When the (11-20) surface of YCuS2 (space group P3m1) (7.7 Å thick layer) is calculated with GW (G₀W₀@PBE), the theoretical direct band gap is 3.072 eV.
We ran sX-LDA on the (100) surface of orthorhombic antiperovskite Ba3GeO (11.3 Å thick layer) (remark: doubtful: the gap is so narrow that the bands may be crossed or inverted) and found that its theoretical direct band gap is 0.062 eV. Experiment gives Ba3GeO (Pnma) an optical gap of 0.58 eV (at an unstated temperature, by diffuse reflectance, on a polycrystal).
We ran HSE12s on ordered In0.6Al0.4Sb (space group I-4m2) and found that its theoretical direct band gap is 1.015 eV.
When a (100) film of K2CdSiTe4 (about 13 Å thick (on the ordered crystal's own axes), with S for the outermost Te) is calculated with HSE12s, the theoretical direct band gap is 2.432 eV.